Calculated properties

orthorhombic Y₁₆AlSi₃₁ in Fmm2 was studied in r²SCAN, where its mass per unit volume equals 4.18 g/cm3, its energy relative to competing phases equals 92 meV/atom, its E_coh per atom equals 5.02 eV atom⁻¹ and its electronic density of states at the Fermi level N(E_F) equals 0.55 per eV per atom. Within r²SCAN, tetragonal MnCoRu₁₄ in P4/mmm is found to have a formation energy from the elements of 0.14 eV atom⁻¹. Within GGA-PBEsol, tetragonal V₅Se₄ in I4/m is found to have an atomic volume of 15.3 Å^3/atom. Within HSE, GaAl7N8 in Cm is found to have a calculated E_g (with SOC) of 5.23 eV. Within r²SCAN, monoclinic ZnAu₂F₈ in P2₁/c is found to have an atomic volume of 14.0 Å^3/atom. Experimentally, ZnAu2F8 (P21/c) has a volume of 14.07 Å³/atom (diffraction). Ru2TiSi in Fm-3m was studied in r²SCAN, where its atomic volume equals 13.2 Å^3/atom. Within r²SCAN, cubic Ga₇AlP₈ in F-43m is found to have a bulk modulus K of 88 GPa. Within GGA-PBEsol, the (100) surface plane of monoclinic Sn₅Se₇ in C2/m (remark: perhaps lowered by a distortion) is found to have a surface formation energy of 0.23 J m-2. Within r²SCAN, tetragonal strontium magnesium tungstate is found to have a mass per unit volume of 6.44 g/cm3, an energy relative to competing phases of -55 meV/atom and an E_coh per atom of 6.05 eV atom⁻¹. Within r2SCAN+U, orthorhombic GdMn₂O₅ is found to have a magnetization M of 0.00 μ_B/atom. The (100) surface plane of cubic cesium hexafluoroaluminate was studied in r2SCAN+rVV10 (remark: about 1.5 eV more on a face of like energy), where its semilocal electron affinity χ = E_vac − E_C equals -1.17 eV and its ionization energy (IE) calculated with a semilocal XC functional equals 6.30 eV. monoclinic TiNb₂ in C2/m was studied in r²SCAN, where its magnetization M equals 0.00 μ_B/atom. Within r²SCAN, Ce5Si3 in I4/mcm is found to have an atomic volume of 25.0 Å^3/atom. Within the study of a defect (r2SCAN, against HSE06's band edges), a V_Ag center in tetragonal BaAg₂GeS₄ in I-42m is found to have a defect formation energy at mid-gap under the most favorable growth conditions of -0.48 eV. Within r2SCAN+rVV10, tetragonal In₄AsSe₃ in I4/mmm is found to have a bulk modulus K of 66 GPa. Within the study of adsorption in HSE06 (starting from r2SCAN's structures), the (001) surface plane of tetragonal Zr₃Ge in P4₂/n is found to have an energy of oxygen adsorption with the Heyd–Scuseria–Ernzerhof (HSE06) functional of -3.673 eV. Within r²SCAN, orthorhombic strontium aluminate (SrAl₂O₄) in Pnma is found to have an atomic volume of 10.2 Å^3/atom. In experiments on SrAl2O4 (P21), the volume is 13.71 Å³/atom (diffraction). Within r²SCAN, tetragonal WMn₂Ni₉ in P4/mmm is found to have a mass per unit volume of 10.02 g/cm3, an energy relative to competing phases of 30 meV/atom, an E_coh per atom of 4.82 eV atom⁻¹ and an electronic density of states at the Fermi level N(E_F) of 0.54 per eV per atom. Within G₀W₀@r2SCAN, cubic YSc₃O₆ in Ia-3 (start: r²SCAN) is found to have a smallest vertical quasi-particle gap at the G₀W₀ level with an r²SCAN reference of 6.31 eV and a G₀W₀/r²SCAN gap difference E_g(direct) − E_g(fundamental) of 0.06 eV. triclinic YTi₇Si₈O₂₈ in P1 was studied in r2SCAN+U, where its mass per unit volume equals 3.68 g/cm3 and its energy relative to competing phases equals 3 meV/atom. hexagonal BaCuSb in P6₃/mmc was studied in r2SCAN+rVV10, where its bulk modulus K equals 51 GPa. LaAgSb2 in P4/nmm was studied in r2SCAN+rVV10, where its atomic volume equals 26.4 Å^3/atom. The (010) surface plane of orthorhombic YInTe₃ in Cmc2₁ (slab: large) was studied in the study of adsorption in HSE06 (starting from r2SCAN+rVV10's structures), where its CO adsorption energy (HSE06) equals 0.01 eV. The (10-14) surface plane of calcite-type aluminum orthoborate in R-3c was studied in r²SCAN, where its surface formation energy equals 1.06 J m-2. Mg3As2 in Ia-3 (no spin) was studied in r²SCAN, where its mass per unit volume equals 3.13 g/cm3 and its E_coh per atom equals 2.97 eV atom⁻¹. Experiment gives Mg3As2 (Mn2O3 type, Ia-3) a density of 3.148 g/cm³. Within GGA-PBEsol, tetragonal Zr₂Co in I4/mcm is found to have a formation energy from the elements of -0.28 eV atom⁻¹. In experiments on Zr2Co (I4/mcm), the formation enthalpy is -79.19 kJ/mol (298 K, direct synthesis calorimetry). A neutral Ni vacancy in HfNi2Rh in P4/mmm (Ni-rich) was studied in r²SCAN, where its ΔE_f equals 1.84 eV. Within r2SCAN+rVV10, monoclinic OsVTe₃ in P2₁/m is found to have an atomic volume of 25.6 Å^3/atom. The (013) surface plane of orthorhombic Rh₂Pt in Pnma was studied in r²SCAN, where its WF equals 5.34 eV. A V_O⁰ center in rhombohedral MgScAlO₄ in R3m was studied in HSE, where its vacancy-induced change in total magnetic moment equals 0.00 μ_B. Within r2SCAN+U, triclinic Cu₇MnCr₈O₃₂ in P-1 is found to have a calculated energy band gap of 0.80 eV. Within r2SCAN+rVV10, the (001) surface plane of layered perovskite potassium tetrafluorozincate is found to have a semilocal electron affinity χ = E_vac − E_C of 0.55 eV and an ionization energy (IE) calculated with a semilocal XC functional of 5.60 eV.